MACE-MPA-0 (machine-learned potential) gives AlBN2 (P3m1) (10 GPa) a volume of 8.0 Å³/atom.

PBE+D3(BJ) gives ordered MoTiS3.5Se0.5 (P3m1) (remark: doubtful) a lattice constant c of 23.95 Å.

PET-OMAD-S (machine-learned potential) predicts that ordered TiSi0.5Ge0.5 (Pmmm) (biaxial ε_∥ = -1%, (001) plane) has a volume of 14.7 Å³/atom.

DFT (PBE) predicts that wurtzite InAs (P63mc) (biaxial ε_∥ = +2%, (0001) plane) has an energy relative to the unstrained cell of 7.339 meV/atom and a mean in-plane stress, positive in tension of 1.939 GPa.

PET-OMAD-S (machine-learned potential) predicts that Ag4CsSe3 (P4/mmm) has a formation energy of -0.30 eV/atom.

DFT (PBE) gives LuYSi2O7 (C2/m) a density of 5.021 g/cm³, a mean distance to the nearest neighbour of 1.750 Å, a lattice constant a of 10.51 Å, a lattice constant b of 8.954 Å, a lattice constant c of 6.844 Å and a β of the conventional cell of 117.5 °.

DFT (PBE) predicts that RhPt (R-3m) has a volume of 14.8 Å³/atom.

DFT-LDA predicts that GeBi2S2Te2 (I-4m2) (4 GPa) has a calculated band gap of 0.00 eV.

EAM (force field) predicts that Al9Ta2Ti (Fmmm) (biaxial ε_∥ = +1.5%, (001) plane) has an energy relative to the unstrained cell of 3.453 meV/atom and a mean in-plane stress, positive in tension of 2.092 GPa.

rev-vdW-DF2 gives MnCrP2S6 (C2) (biaxial ε_∥ = +0.5%, (001) plane) a volume of 19.0 Å³/atom.

PET-MAD-S 1.6 (machine-learned potential) gives ordered Hf0.6Zr0.4N (R-3m) (biaxial ε_∥ = -2%, (0001) plane) an energy relative to the unstrained cell of 10.68 meV/atom and a mean in-plane stress, positive in tension of -7.299 GPa.

PET-OMat-S (machine-learned potential) gives HfZr5CN5 (P3m1) (under uniaxial strain of +1.5% in the [1-100] direction) an energy relative to the unstrained cell of 2.708 meV/atom and a uniaxial stress, positive in tension of 4.716 GPa.

PET-OMat-S (machine-learned potential) predicts that EuB6 (Pm-3m) has a volume of 10.3 Å³/atom. In experiments on it, the volume is 10.51 Å³/atom (diffraction).

SevenNet-l3i5+D3(BJ) (machine-learned potential) predicts that ZnSnO3 (R3m) has a lowest optical phonon at the zone centre (negative if imaginary) of 114.2 cm⁻¹.

GFN1-xTB (tight binding) gives 4H-SiC (P63mc) (under uniaxial strain of +1% in the [0001] direction) a mean electron effective mass of 0.54 m_e. When unstrained SiC (4H, P63mc) is measured, the electron mass is 0.36 m_e (300 K).

DFT (PBEsol) predicts that YN (Fm-3m) (in the ScN lattice) (remark: doubtful) has a density of states within about 0.2 eV of the Fermi level of 0.051 states/eV per atom.

RPBE predicts that a two-dimensional (2D) nanosheet of ordered Sn0.5Ge0.5SSe has a calculated band gap of 0.52 eV.

GFN1-xTB (tight binding) predicts that ordered In0.75Ga0.25P (P-4m2) ((001)-plane biaxial strain: +1.6%, cell clamped out of plane) has a lowest optical phonon at the zone centre (negative if imaginary) of 56.29 cm⁻¹.

DFT (PBE) gives NbMoN2 (P-6m2) (at 2.5 GPa) a calculated band gap of 0.00 eV.

DFT (PBE) gives Ti3GeO8 (Cmmm) (biaxial ε_∥ = -2.4%, (010) plane) a longest distance from Ge to its first shell of neighbours of 1.907 Å and a strain normal to the (010) plane of 0.838 %.

EAM (force field) predicts that NiCu2Ag (F-43m) has an elastic constant C11 of 144.8 GPa, an elastic constant C12 of 145.6 GPa and an elastic constant C44 of 72.78 GPa.

r2SCAN meta-GGA predicts that BiCuO2 (Immm) (biaxial ε_∥ = -1.5%, (010) plane) has a lattice constant a of 3.932 Å, a lattice constant b of 5.966 Å, a lattice constant c of 11.03 Å, a density of 7.822 g/cm³, a mean distance to the nearest neighbour of 1.905 Å and a shortest distance from O to its first shell of neighbours of 1.810 Å.

DFT (PBE) gives WTi3O8 (C2/m) (+1.5% biaxial strain in the (010) plane) a net magnetic moment of 0.10 μB/atom.

HSE06 hybrid DFT predicts that SnCs2Br3I3 (Fmm2) ((001)-plane biaxial strain: +2.25%, cell clamped out of plane) has a calculated band gap of 1.52 eV. Experimentally, unstrained SnCs2Br3I3 (cubic, Fm-3m) has a band gap of 1.43 eV.